First-principles data

## wurtzite SiGe (space group P63mc), (10-10) surface, 10.2 Å film, hydrogen-capped
DFT-PBEsol results
surface energy relative to the bulk and H2 molecules: 0.265 J/m²

## monoclinic bismuth tribromide (BiBr3) (space group #12), 2D slab, 1-layer slab
r²SCAN+D3(BJ) results
ionization energy: 7.47 eV

## trigonal B6PN5 (space group #157), neutral O interstitial defect (O_{i}), 36-atom supercell, referenced to the pure elements
DFT-PBE results
remark: doubtful: it includes the strain energy of another functional's geometry
formation energy: 3.97 eV

## HgTe (space group F-43m)
DFT-PBEsol results
remark: doubtful
longitudinal speed of sound in a polycrystal: 2.724 km/s
transverse speed of sound in a polycrystal: 1.250 km/s
elastic Debye temperature: 128.6 K
lab value: longitudinal speed of sound 2.76 km/s (298 K), Debye temperature 141 K (sphalerite)

## IrSbTe (space group Pca21), (100) surface, 9.6 Å film
DFT-PBEsol results
mean distance to the nearest neighbour: 2.582 Å
distance between the film's outermost nuclei: 7.984 Å
shortest distance between two atoms: 2.539 Å

## trigonal CdZnSe2 (space group #156), (11-20) surface plane, film 8.3 angstroms in thickness
DFT-PBEsol results
calculated smallest direct gap: 1.760 eV
lab value: bulk CdZnSe2 (alloy, F-43m): band gap 2.1 eV (experimental value quoted from Adachi's 2009 compilation)

## manganese monoboride (MnB), (001) thin film, around 8 angstroms thick, outermost manganese swapped out for iron
DFT-PBE results
density of states within about 0.2 eV of the Fermi level: 0.646 states/eV per atom
spin polarisation near the Fermi level: 11.88 %
largest spin moment on one atom: 2.066 μB

## Al4Ga2Se3S3, 2D slab
PET-OMAD-S (machine-learned potential) results
energy of mixing from Ga2SeS and Al2SeS as such sheets: -0.057 meV/atom

## monoclinic NbHfSe2Te2 (space group #10), 2D slab, 1-layer slab
rev-vdW-DF2 results
mean distance to the nearest neighbour: 2.698 Å
height between the outermost atoms: 3.801 Å
lattice constant a: 3.677 Å
lattice constant b: 6.353 Å

## scheelite-type PWO (space group #88), (001) surface plane, film 6.0 angstroms in thickness
MS2 results
remark: doubtful: it includes the strain energy of another functional's geometry
surface energy: 0.37 J/m2

## monoclinic Ti5CN4 (space group #12), neutral C-on-N antisite (C_{N}) (site 2 of 2), 30-atom supercell, referenced to the pure elements
DFT (r2SCAN) results
formation energy: 1.67 eV

## zinc-blende ZnS (space group #216), neutral vacancy on the Zn sublattice (V_{Zn}), periodic cell with 32 atoms
DFT-PBEsol results
mean outward shift of the defect site's first shell of neighbours: -0.084 Å
largest shift of a host atom: 0.084 Å